DFT (PBEsol) run on Ba3Mg3Pd3Zn2Cd in Cm finished: DOS within ~0.4 eV of E_F = 0.549 states/eV per atom, G_H = 16.49 GPa, Young's modulus (Voigt–Reuss–Hill average) = 43.37 GPa, highest zone-center phonon frequency of the computed cell = 290.2 cm^-1, mixing energy relative to BaMgPdZn and BaMgPdCd in the R3m structure = 1.510 meV/atom, ν_H = 0.315
HISS run on MgCN2 in P63/mmc, +2.25% shear strain between [1-100] and [0001] finished: calculated minimum direct energy gap = 6.086 eV
DFT-LDA run on Co4 Mo1 Zr1 in F-43m, #216 (remark: doubtful: it includes the strain energy of another functional's geometry) finished: formation energy per atom = -0.18 eV/atom
OFR2 run on As1 Bi1 Ca2 Mg1 in Cmc21, #36 finished: formation energy per atom = -0.96 eV/atom
HSE06 hybrid DFT run on Cd6 S5 Se1 in P3m1, #156 finished: effective mass of electrons = 0.16 m_0
sX-LDA run on half-Heusler TiCoSb in F-43m, #216, uniaxial strain ε = -2% along [110] finished: calculated minimum direct energy gap = 1.831 eV
DFT (PBEsol) run on O5 Ra4 Sr1 in I4/m, #87, using the Ba4SrO5 cell parameters finished: calculated minimum direct energy gap = 1.738 eV
SevenNet-l3i5 (machine-learned potential) run on Er2In2S in R-3m finished: c44 = 2.30 GPa, ν_H = 0.424
DFT-LDA run on Hg3 S1 Se2 in P3m1, #156 finished: atomic volume = 27.0 Å3/atom
LAK run on Ti2Se3 in R-3c, +1% biaxial strain in the (0001) plane, other dimensions held finished: DOS within ~0.2 eV of E_F = 0.443 states/eV per atom
HISS run on Ti2 W1 in I4/mmm, #139, biaxial ε_∥ = +1.5%, (001) plane (remark: without LO-TO splitting) finished: highest optical phonon frequency at Γ = 317 cm^-1
r2SCAN meta-GGA run on hexagonal GeO2, uniaxial strain ε = -1.6% along [1-100] finished: atomic volume = 13.5 Å3/atom [lab value: unstrained GeO2 (P3121): volume 13.54 Å³/atom (298 K, diffraction)]
DFT-LDA run on Bi2 Ge1 Se1 Te3 in R3m, #160, biaxial ε_∥ = +3.6%, (11-20) plane finished: strain energy per atom = 17.69 meV/atom, average in-plane stress (tensile positive) = 2.425 GPa
DFT (PBEsol) run on As1 In4 N3 in P3m1, #156, -3.6% uniaxial deformation along [0001], cell otherwise fixed finished: strain energy per atom = 13.61 meV/atom, uniaxial stress (+ tensile, − compressive) = -6.694 GPa
DFT (PBEsol) run on Al1 In1 O3 in R3c, #161 finished: frequency of the lowest Γ-point optical mode (negative values denote imaginary frequencies) = 144.2 cm^-1, mean electronic dielectric constant ε_∞ = 4.260, Tr(κ_L)/3 at 300 K = 11.77 W/mK, 300 K lattice thermal conductivity (LTC) transverse to the c axis = 11.59 W/mK, lattice thermal conductivity parallel to c (300 K) = 12.13 W/mK, isotopically pure lattice thermal conductivity κ_pure at 300 K, averaged over x, y and z = 11.78 W/mK
HISS run on Ge2 Pd1 Ru1 Sr1 in I-4m2, #119 (remark: without LO-TO splitting) finished: highest optical phonon frequency at Γ = 255 cm^-1
DFT (PBEsol) run on Cd4 Hg1 O5 in I4/m, #87 finished: c33 = 206.5 GPa, c44 = 41.34 GPa, ν_H = 0.372, aggregate compressional wave velocity V_P = 4.612 km s⁻¹, transverse acoustic velocity v_T in polycrystalline form = 2.080 km s⁻¹, Debye temperature Θ_D from the average sound velocity = 295.9 K
PBEsol+SOC run on Ag1 Al1 S4 Si1 in I-4, #82 finished: directionally averaged hole effective mass (harmonic mean) = 1.404 m_0
MACE-MPA-0 (machine-learned potential) run on PtGe2 in Fm-3m finished: incompressibility = 119 GPa
DFT (PBEsol) run on WZ GaAs, biaxial ε_∥ = -3%, (11-20) plane (remark: without LO-TO splitting) finished: highest optical phonon frequency at Γ = 284 cm^-1 [lab value: GaAs (P63mc): highest zone-centre phonon 267 cm⁻¹ (nanostructure, Raman scattering at room temperature)]
SCAN run on Ge1 P1 Pd2 Sr1 in I4mm, #107 finished: calculated E_g = 0.00 eV
GAM run on MgZn3O4 in P-43m finished: calculated E_g = 1.64 eV [lab value: MgZn3O4 (alloy, P63mc): band gap 3.83 eV (film, optical absorption)]
PET-OMAD-S (machine-learned potential) run on Ge2 Ir1 Sr1 in R-3m, #166, biaxial ε_∥ = +0.75%, (0001) plane (remark: without LO-TO splitting) finished: highest optical phonon frequency at Γ = 191 cm^-1
DFT (PBEsol) run on O4 Pt1 Ti1 in I41md, #109 finished: formation energy per atom = -1.83 eV/atom
PET-OMat-S (machine-learned potential) run on Cu4 Mg1 Sc1 in F-43m, #216 (remark: without LO-TO splitting) finished: highest optical phonon frequency at Γ = 295 cm^-1
OFR2 run on Br1 Cl1 H2 O2 Pb2 in P3m1, #156 finished: effective mass of electrons = 0.55 m_0
HSE06 hybrid DFT run on Ca1 Cs1 P1 in P4/nmm, #129, at 4 GPa finished: calculated minimum direct energy gap = 2.462 eV
HSE12 run on CuAg2O in C2/m (remark: doubtful) finished: calculated E_g = 0.24 eV
DD-RSH-CAM run on Mg3 S1 Se2 in Immm, #71, biaxial ε_∥ = -1%, (001) plane finished: calculated E_g = 3.09 eV
AM05 run on C11b TaNi2 finished: DOS within ~0.4 eV of E_F = 0.497 states/eV per atom
DFT (PBEsol) run on Mo2 N3 Ti2 in I4/mmm, #139 finished: DOS within ~0.2 eV of E_F = 0.385 states/eV per atom, G_H = 181.2 GPa, Young's modulus (Voigt–Reuss–Hill average) = 454.2 GPa, c11 = 666.5 GPa, c12 = 101.6 GPa, c13 = 138.7 GPa
r2SCAN meta-GGA run on As1 In3 N1 Sb1 in P3m1, #156 finished: DOS within ~0.2 eV of E_F = 0.157 states/eV per atom, polarization-averaged intraband plasma energy = 1.969 eV, in-plane Drude plasma frequency = 2.295 eV, direction-averaged ρλ = 74.83 10⁻¹⁶ Ω m², ρλ figure of merit for basal-plane transport = 56.25 10⁻¹⁶ Ω m²